DFT (r2SCAN) run on Li2InBiCl6 (space group R-3) finished: atomic volume = 29.0 Å3/atom
MACE-MPA-0 (machine-learned potential) run on In3AlAs3Sb (space group R3m) finished: bulk modulus = 50 GPa
DFT-PBEsol run on AgRhTe2 (space group R-3m) finished: ρ_calc = 7.259 g/cm3, ⟨dNN⟩ = 2.632 Å, cell parameter a = 3.948 Å, lattice parameter c = 23.68 Å, average nearest-neighbor distance at the 2-coordinate Ag site = 2.632 Å
DFT-PBEsol run on monoclinic tungsten diphosphide (remark: without LO-TO splitting) finished: highest-frequency Γ mode without LO–TO splitting = 490 cm⁻¹; vs expt.: highest zone-centre phonon 508 cm⁻¹ (single crystal, Raman scattering)
DFT-PBEsol run on Hg3STe2 (space group P3m1) finished: single-crystal elastic constant C44 = 11.74 GPa, Poisson's ratio νH in the Hill approximation = 0.365, longitudinal sound velocity vl (polycrystalline) = 2.837 km s⁻¹, isotropic aggregate VS = 1.309 km s⁻¹, Debye temperature from elastic constants = 139.2 K
WC run on Cd2Mg3ZnS2Se4 (space group P1) finished: harmonic mean of the directional hole effective masses = 0.416 mₑ, enthalpy of mixing ΔH_mix from the Imm2 end members CdZn2SSe2 and CdMg2SSe2 = 1.622 meV per atom
PET-OMat-S (machine-learned potential) run on CsNaCdS2 (space group I-4m2) finished: atomic volume = 29.1 Å3/atom
DFT-PBEsol run on Sc4C2SbP (space group P-6m2) finished: enthalpy of formation = -0.87 eV atom⁻¹